Simulation summary

C5Ta4U (P6_3/mmc, #194) by r²SCAN -> density 14.43 g/cc, energy above the convex hull of competing phases -9 meV per atom, cohesive energy of the solid 8.20 eV/atom, Fermi-level density of states 0.45 per eV per atom
Fe2O4Sr (Cc, #9) by r²SCAN -> cell volume per atom 14.7 A^3/atom; vs experimental value: Fe2O4Sr (P21/c): volume = 14.32 Å³/atom (diffraction)
AgNdTe2 (P-3m1, #164) by HSEsol -> ΔEf -1.10 eV/atom
Ni6AuZnN2 (Fm-3m) by r²SCAN -> ΔEf -0.10 eV/atom